DFT results

Calculations on Zr4W4Al3Ga (space group Amm2) (on the lattice of Zr4Nb4Al3Ga) with HSE12+SOC yield a computed band gap of 0.00 eV. Calculations on Al2GaN3 (space group P3m1) (uniaxially strained by -3% along [0001]) with HSE06 yield a computed band gap of 4.37 eV. In the lab, Al2GaN3 (alloy, P63mc) shows a band gap of 4.87 eV (film, optical transmittance and reflectance). Calculations on AuCu2SbS4 (space group I-42m) (+1% uniaxial strain along [001]) with PBEsol+D3 yield a computed band gap of 0.00 eV. With HSE06, we obtain for Al2BGaN4 (space group I-4) (biaxially strained by -2% in the (001) plane) a computed band gap of 4.46 eV. With PBEsol+D3, we obtain for AlAsSeZn (space group R3m) (biaxially strained by -0.5% in the (0001) plane) a computed band gap of 1.45 eV. Calculations on WCu2Ni (space group P4/mmm) (on the lattice of WRu2Ni) with LDA yield a computed band gap of 0.00 eV. With HSE12, we obtain for L12 Rh3V (uniaxial [111] strain of +1.5%, laterally clamped) a computed band gap of 0.00 eV. Calculations on MnRu2Sc2Sn (space group P-3m1) with v2-sregTM yield a computed band gap of 0.00 eV.